DFT results

We ran MACE-MPA-0 (machine-learned potential) on Y5HfN6 (space group C2/m) and found that its volume is 14.1 Å³/atom.
We ran DFT (r2SCAN) on ordered Sn0.75Si0.25O2 (space group C222, orthorhombic) and found that its formation energy is -1.95 eV/atom.
We ran DFT (r2SCAN) on CaAg2 (space group Imma, orthorhombic) ((001)-plane biaxial strain: -2%) and found that its longest distance from Ca to its first shell of neighbours is 4.061 Å and its strain normal to the (001) plane is 2.290 %.
When tetragonal CaTiO3 (space group I4/mcm) (-0.75% uniaxial strain along [001]) is calculated with hybrid DFT (HSE06), the volume is 11.1 Å³/atom. In the lab, unstrained CaTiO3 (I4/mcm) shows a volume of 11.76 Å³/atom (298 K, diffraction).
We ran DFT (r2SCAN) on SnGe4C (space group P3m1, trigonal) and found that its density of states within about 0.2 eV of the Fermi level is 0.138 states/eV per atom.
When BeCd5Te6 (space group P3m1, trigonal) is calculated with DFT (LDA), the hole mass (harmonic mean over directions) is 0.178 m_e.
We ran vdW-DF-cx on Sc2In2Al3N7 (space group Cm, monoclinic) and found that its electron effective mass is 0.85 m_e.
We ran B3PW91 on C18H22As2O4 (space group P-1, triclinic) and found that its calculated band gap is 4.02 eV.